AlB3Sb2As2 (space group No. 8) was studied in r2SCAN meta-GGA, where its density ρ equals 5.154 g/cc, its avg. NN distance r_NN equals 2.197 Å, its lattice parameter along the a axis equals 12.28 Å, its length of lattice vector b equals 3.676 Å, its lattice parameter c equals 6.558 Å and its lattice parameter β (conventional cell) equals 99.65 deg.

brownmillerite Sr2In2O5 (space group Ima2) (-1.2% biaxial strain in the (100) plane) was studied in DFT (PBEsol) (remark: doubtful), where its total (electronic + ionic) dielectric constant equals 14.

Within MACE-MPA-0 (machine-learned potential), SnO2 (space group I-4) is found to have a mean atomic volume of 25 Å³/atom. As measured, SnO2 (P42/mnm) has a volume of 11.92 Å³/atom (diffraction).

CuO (space group No. 131) was studied in BEEF-vdW, where its calculated energy band gap equals 0.0 eV.

Ta3B4 (space group Immm) was studied in HSE12, where its near-Fermi-level density of states (DOS, window half-width ≈ 0.4 eV) equals 0.216 states/eV per atom.

LiZrPtIn (space group No. 216) was studied in HLE16, where its optical birefringence (extraordinary minus ordinary) equals 0.000.

CdZnSeTe (space group P3m1) was studied in HSE06 hybrid DFT, where its calculated energy band gap equals 1.1 eV.

Within r2SCAN meta-GGA, NiCu4 (space group No. 87) is found to have a mean atomic volume of 11 Å³/atom.